formula, space group, case, theory, result, lab value
CaFe2O4-type BaLa2O4, -, -, DFT (r2SCAN), density 6.33 g/cm³; energy above competing phases -13 meV/atom; cohesive energy 6.46 eV/atom, -
KTlCO3, C2/c, -, r²SCAN+rVV10, volume 15.8 Å³ per atom, -
Cu2GeSe4, I-42m, -, DFT (r2SCAN), elongation of the equilibrium shape 1.33; flatness of the equilibrium shape 1; share of the equilibrium shape on its main form of face 59 %; mean surface energy of the equilibrium shape 0.34 J/m²; formation energy of a 5 nm particle -0.152 eV per atom; sphericity of the equilibrium shape 0.90, -
CuAu5Si, P4/mmm, -, DFT (r2SCAN), theoretical band gap 0.00 eV, -
Sc6CuAl3, C2/m, -, DFT (r2SCAN), net magnetic moment 0.00 μB per atom, -
Ti4AgGaC2, P-6m2, -, DFT (r2SCAN), mean surface energy of the equilibrium shape 1.642 J/m²; share of the equilibrium shape on its main form of face 41 %; flatness of the equilibrium shape 1.5; elongation of the equilibrium shape 1; sphericity of the equilibrium shape 0.86; formation energy of a 5 nm particle -0.489 eV per atom, -
Zr4Ga3Ge, Imm2, -, DFT (r2SCAN), formation energy -0.79 eV per atom, -
BaNb2O6, Pmma, -, DFT (r2SCAN), volume 14.1 Å³ per atom, BaNb2O6 (P21/c): volume = 13.86 Å³/atom (diffraction)
UPt8, I4/mmm, (211) surface, r²SCAN+rVV10, surface energy 2.21 J/m², -
Ti3Mo3B4, Amm2, (011) surface, "RPA, on RPBE's structures", adsorption energy of CO in the RPA -2.69 eV, -
Hf8Ti2FeSb5, I422, -, DFT (r2SCAN), density 11.24 g/cm³; energy above competing phases -10 meV/atom; cohesive energy 5.40 eV/atom; states at Fermi level 0.66 per eV per atom, -
Ag2SiS3, P21/c, -, r²SCAN+rVV10, density 4.49 g/cm³; energy above competing phases 7 meV/atom; cohesive energy 3.85 eV/atom, "density = 4.3988 g/cm³ (monoclinic, calculated from X-ray cell)"
Ba3Fe2O6, P21/c, -, DFT (r2SCAN), formation energy -2.42 eV per atom, -
yttrium ruthenate, Fd-3m, -, DFT (r2SCAN), density 6.25 g/cm³; energy above competing phases -19 meV/atom; cohesive energy 6.16 eV/atom, -
Au2Ge, Cmmm, (110) surface, DFT (r2SCAN), surface energy 0.37 J/m², -
LaPd2Au, Pmma, -, DFT (r2SCAN), volume 20.6 Å³ per atom, -
Rh4Si5, P21/m, H(i), revTPSS, change of the cell's net moment with one H atom added 0.00 μB, -
Sc2SeS2, Fddd, -, hybrid DFT (HSE06), theoretical least direct gap 1.60 eV; theoretical band gap with spin-orbit coupling 1.55 eV, -
Zn3Ru4O12, Im-3, -, DFT (r2SCAN), volume 10.8 Å³ per atom, -
Fe3AlSi2, P6/mmm, -, DFT (r2SCAN), density 5.15 g/cm³; energy above competing phases 84 meV/atom; cohesive energy 4.69 eV/atom; states at Fermi level 0.28 per eV per atom, -
tau-Ti3Co20B6, -, compare: mixture, PBEsol against the same mixture relaxed again, energy in PBEsol above the mixture of its competing phases -41 meV per atom, -
Ba2AgGa7, P-4m2, -, DFT (r2SCAN), volume 22.6 Å³ per atom, -
warwickite MgGaO(BO3), -, -, hybrid DFT (HSE06), theoretical least direct gap 5.31 eV, -
Mn2Pd6Cu, P42/mnm, (301) surface, DFT (r2SCAN), work function 4.78 eV, -
PtAg6, R-3m, (11-20) surface, DFT (r2SCAN), surface energy 1.02 J/m², -
LaY31Ag32, Im-3m, -, DFT (r2SCAN), formation energy -0.32 eV per atom, -
LaMg4Al2, Cmmm, -, DFT (r2SCAN), shear modulus 31 GPa; Young's modulus 78 GPa, -
Bi5Se8, F-43m, (100) surface, r²SCAN+rVV10, work function 5.41 eV, -
Ta2Cu, I4/mcm, -, DFT (r2SCAN), volume 15.8 Å³ per atom, -
Mg7Zn4SnO12, P3m1, -, r²SCANh, volume 10.0 Å³ per atom, -
La2ZrN, Immm, -, r²SCAN+rVV10, density 6.17 g/cm³; energy above competing phases 196 meV/atom; cohesive energy 5.63 eV/atom; states at Fermi level 0.78 per eV per atom, -
Ba3Pd2Sn2, Pbcm, -, DFT (r2SCAN), bulk modulus 42 GPa, -